Relaxed structures from a DFT study of γ-InSe (R3m) with Si on 6.25% of the In sites (1.1×10²¹ cm⁻³); bulk layered crystal, periodic array of neutral dopants, site beside 3 Se and 1 In (in its layer's upper half, along z), at the undoped r2SCAN+rVV10 lattice

They can include metastable forms, forms that only their symmetry keeps from distorting, and reference structures, such as a clean host or a free molecule. Many lattices were held, and may come from another functional.

A doped cell (In15SiSe16), relaxed in r2SCAN+rVV10 on the undoped crystal's lattice:
{"group": "R3m", "cell": {"a": 8.038, "c": 50.504}, "sites": [["In", "3a", 0, 0, 0.0547], ["In", "3a", 0, 0, 0.504], ["In", "3a", 0, 0, 0.9995], ["In", "9b", 0.0002, 0.5001, 0.0545], ["In", "9b", 0.0002, 0.5001, 0.9992], ["In", "9b", 0.1699, 0.3399, 0.8322], ["In", "9b", 0.1703, 0.3406, 0.887], ["Se", "3a", 0, 0, 0.1389], ["Se", "3a", 0, 0, 0.2474], ["Se", "3a", 0, 0, 0.6408], ["Se", "3a", 0, 0, 0.7465], ["Se", "9b", 0.0011, 0.5006, 0.6406], ["Se", "9b", 0.0093, 0.5047, 0.1428], ["Se", "9b", 0.0245, 0.5122, 0.2434], ["Se", "9b", 0.1669, 0.3339, 0.0797], ["Si", "3a", 0, 0, 0.5571]]}

A doped cell (In15SiSe16), relaxed in r2SCAN+rVV10 on the undoped crystal's lattice:
{"group": "R3m", "cell": {"a": 8.038, "c": 50.504}, "sites": [["In", "3a", 0, 0, 0.0502], ["In", "3a", 0, 0, 0.4999], ["In", "3a", 0, 0, 0.555], ["In", "9b", 0.167, 0.3341, 0.833], ["In", "9b", 0.1672, 0.3344, 0.8883], ["In", "9b", 0.1702, 0.3403, 0.3888], ["In", "9b", 0.1704, 0.3408, 0.334], ["Se", "3a", 0, 0, 0.1411], ["Se", "3a", 0, 0, 0.2475], ["Se", "3a", 0, 0, 0.6402], ["Se", "3a", 0, 0, 0.7489], ["Se", "9b", 0.0009, 0.5004, 0.1413], ["Se", "9b", 0.0098, 0.5049, 0.7447], ["Se", "9b", 0.0244, 0.5122, 0.6442], ["Se", "9b", 0.1668, 0.3337, 0.5801], ["Si", "3a", 0, 0, 0.9971]]}
